Computed values

BaAgZn6 [#123]; MS2; density of electronic states g(E) within roughly 0.2 eV on either side of the Fermi level: 0.492 states/eV per atom
Ni2CoPb [#216], with the lattice vectors of Ni2CoSn; MGGAC; net magnetic moment μ: 0.51 Bohr magnetons per atom
Cu2AsCl [#156], P = 4.5 GPa; r2SCAN+D3(BJ); mean atomic volume: 15.8 A^3/atom
copper zinc tin sulphide [#5]; r²SCAN; mean atomic volume: 19.8 A^3/atom [lab value: Cu2ZnSnS4 (I-4): volume 20.02 Å³/atom (293 K, diffraction)]
Zr2IrCo [#123]; WC; density of electronic states g(E) within roughly 0.2 eV on either side of the Fermi level: 0.879 states/eV per atom; Fermi velocity averaged over the Fermi surface: 4.220 10⁵ m/s; spin polarization ratio near the Fermi energy: 4.68 %; maximum atom-resolved spin moment: 1.172 μ_B
Mg2Sc2Co [#139], P = 8 GPa; PBEsol; spin polarization ratio near the Fermi energy: 0.19 %; magnetocrystalline anisotropy per atom (positive favours an easy axis over an easy plane): 0.001 meV/atom; magnetocrystalline anisotropy energy per unit volume (positive values favor an easy axis): 0.006 MJ/m³; M_orb for the most magnetic atomic species: 0.027 μ_B
FeMgIn3 [#221]; LDA (remark: not the ground state; doubtful); density of electronic states g(E) within roughly 0.2 eV on either side of the Fermi level: 0.619 states/eV per atom
La2Hf2O5Se2 [#139]; SevenNet-0 (machine-learned potential); frequency of the lowest Γ-point optical mode (negative values denote imaginary frequencies): 36.39 cm-1
Nb4B2TiSe [#187]; LAK; density of electronic states g(E) within roughly 0.2 eV on either side of the Fermi level: 0.682 states/eV per atom
TiNi3Au2 [#65], with the lattice vectors of TiPd3Au2; BEEF-vdW; density of electronic states g(E) within roughly 0.2 eV on either side of the Fermi level: 0.621 states/eV per atom
TiNbGaC [P-6m2]; HSE06; bulk modulus B: 178 GPa
ordered Mg0.5Cd0.5Se [#166]; LDA; mean atomic volume: 21.2 A^3/atom
titanium(II) selenide [#62], uniaxial [001] strain of -0.8%; TM; density of electronic states g(E) within roughly 0.2 eV on either side of the Fermi level: 0.558 states/eV per atom
MnCoB2 [#26], P = 4 GPa; r²SCAN; mean atomic volume: 7.9 A^3/atom
Ru5Rh [#12], +1.2% equibiaxial strain in (001); r2SCAN+rVV10; density of electronic states g(E) within roughly 0.4 eV on either side of the Fermi level: 0.883 states/eV per atom
SnMgSSe, freestanding sheet, biaxial in-plane strain ε = +2.25%; PBEsol (remark: doubtful); EA: 4.49 eV